r2SCAN meta-GGA run on MgZnTiSnO6 (R3) finished: mean electronic relative permittivity = 4.400, long-wavelength refractive index (mean over directions) = 2.098, birefringence (extraordinary less ordinary index) = -0.187
r2SCAN meta-GGA run on Ag₆TaNbS₈ (No. 115) finished: mean electronic relative permittivity = 4.535, long-wavelength refractive index (mean over directions) = 2.130
r2SCAN meta-GGA run on Cs4TlI5 (I4) finished: mean electronic relative permittivity = 2.941, long-wavelength refractive index (mean over directions) = 1.715, birefringence (extraordinary less ordinary index) = -0.009
GGA-PBEsol run on Sr₄SeTe₂S (No. 65) finished: mean electronic relative permittivity = 5.719, long-wavelength refractive index (mean over directions) = 2.391
GGA-PBEsol run on LiAg₂NbSe₄ (No. 111) finished: mean electronic relative permittivity = 5.114, long-wavelength refractive index (mean over directions) = 2.261
AM05 run on α-PbO2-type germania (No. 60) finished: mean electronic relative permittivity = 4.345, long-wavelength refractive index (mean over directions) = 2.084; vs experiment: GeO2 (P42/mnm): electronic permittivity = 4.4 (along c); GeO2 (phase not stated): refractive index = 1.708 (at 589 nm, 4-coordinate polymorph)
GAM run on KClF₂ (No. 166) finished: mean electronic relative permittivity = 2.060, long-wavelength refractive index (mean over directions) = 1.435, birefringence (extraordinary less ordinary index) = 0.266
GGA-PBEsol run on silver aluminate (No. 33), uniaxially strained by +3% along [001] (remark: doubtful) finished: mean electronic relative permittivity = 4.565, long-wavelength refractive index (mean over directions) = 2.137
GGA-PBEsol run on Cs₅HBrF₃ (No. 8) finished: mean electronic relative permittivity = 2.643, long-wavelength refractive index (mean over directions) = 1.626
AK13 run on BaMgO₂ (No. 129) finished: mean electronic relative permittivity = 3.546, long-wavelength refractive index (mean over directions) = 1.883, birefringence (extraordinary less ordinary index) = 0.043
HLE16 run on STO (No. 11), uniaxially strained by +1.5% along [001] finished: mean electronic relative permittivity = 3.218, long-wavelength refractive index (mean over directions) = 1.794; vs experiment: unstrained SrTiO3 (Pm-3m): electronic permittivity = 6.1 (refractive index squared), refractive index = 2.3853 (at 640 nm)
r2SCAN+D3(BJ)-ATM run on ZrTiS₄Br₄ (No. 5) (remark: doubtful) finished: mean electronic relative permittivity = 5.218, long-wavelength refractive index (mean over directions) = 2.284